| Formula | Space group | System | measured | Method | Remark | Result |
|---|---|---|---|---|---|---|
| KRb₃Cl₄F₄ | #38 | - | - | PET-MAD-S 1.6 (machine-learned potential) | - | E_f -2.02 eV/atom |
| PtAgCu₂ | #99 | - | - | DFT-PBEsol | - | calculated bandgap 0.00 eV |
| InAl₄P₂Sb₃ | #8 | - | - | hybrid DFT (HSE06) | - | average volume per atom 26.3 Å3/atom |
| CuAlCOCl₄ | #2 | - | - | rVV10 | - | calculated bandgap 3.52 eV |
| BaSrTe₂O₈ | #148 | - | - | HISS+SOC | - | incompressibility 38 GPa |
| CuAgZnSiSTe3 | P1 | - | - | HISS | - | shear sound speed (polycrystalline) 2.099 km/s; Debye temperature (elastic) 236.8 K |
| Ti₂Re | #164 | - | - | DFT-PBEsol | - | average volume per atom 15.2 Å3/atom |
| tribarium silicate | #215 | - | - | hybrid DFT (HSE06) | - | calculated bandgap 4.44 eV |
| FeRh2In | P4/mmm | -4.5% uniaxial strain along [100] | - | N12 | - | electronic density of states near the Fermi level (within about 0.2 eV) 0.783 states/eV per atom; mean Fermi speed 2.580 10⁵ m/s; spin polarisation near the Fermi level -68.22 %; maximum atom-resolved spin moment 3.006 Bohr magnetons; energy relative to the unstrained structure 5.751 meV atom⁻¹; uniaxial tensile stress (negative in compression) -3.376 GPa |
| CdBe₃S₃Se | #25 | uniaxially strained by -3% along [100] | - | hybrid DFT (HSE06) | - | calculated bandgap 3.34 eV |
| antimony(III) fluoride | #40 | under 0.5 GPa | SbF3 (Ama2): a = 7.26, b = 7.46, c = 4.95 Å (diffraction, on the paper's own axes) | HSE06+D3 | doubtful: two programs disagree under rVV10 | lattice constant c 4.942 Å |
| Ba₂SrCaSe₄ | #65 | - | - | DFT-PBEsol | - | mean electronic dielectric constant ε_∞ 5.596; directionally averaged long-wavelength refractive index 2.366 |
| Sn₂S₃Se | #2 | +0.8% equibiaxial strain in (100) | - | r²SCAN+D3(BJ) | - | energy relative to the unstrained structure 1.444 meV atom⁻¹; mean in-plane stress (negative in compression) 1.175 GPa |
| CsPSO₂ | #71 | - | - | hybrid DFT (HSE06) | doubtful: two programs disagree under PBEsol | lattice parameter b 8.517 Å |
| Zr6GaGe | P-6m2 | - | - | DFT-PBEsol | - | E_f -0.39 eV/atom |
| Sr₂GaO₄ | #139 | - | - | AM05 | - | average volume per atom 13.6 Å3/atom |
| TaW₃Rh₂ | #65 | - | - | rVV10 | - | calculated bandgap 0.00 eV |
| TaPtAl | #216 | - | - | SevenNet-0 (machine-learned potential) | - | lowest Γ-point phonon frequency excluding acoustic modes (imaginary reported as negative) 143.0 cm⁻¹ |
| yttrium orthoaluminate | #156 | -3% equibiaxial strain in (0001) | unstrained YAlO3 (P63/mmc): volume 12.34 Å³/atom (diffraction) | DFT-PBEsol | - | average volume per atom 11.7 Å3/atom |
| SnF₃ | #12 | - | - | rVV10 | - | lowest Γ-point phonon frequency excluding acoustic modes (imaginary reported as negative) 47.03 cm⁻¹ |
| LiLuAg₂P₂ | #164 | with the lattice vectors of LiLaAg₂P₂ | - | hybrid DFT (HSE06) | - | calculated smallest valence-to-conduction band gap at the same k-point 0.924 eV |
| VNbP₂ | #26 | - | - | DFT (r2SCAN) | - | average volume per atom 14.9 Å3/atom |
| high-pressure clinoenstatite (magnesium metasilicate) | #15 | -2.25% equibiaxial strain in (001) | - | MS1 | - | energy relative to the unstrained structure 8.046 meV atom⁻¹; mean in-plane stress (negative in compression) -5.633 GPa |
| Pt₃IrSi₂ | #8 | - | - | optB86b-vdW | - | electronic density of states near the Fermi level (within about 0.2 eV) 0.187 states/eV per atom |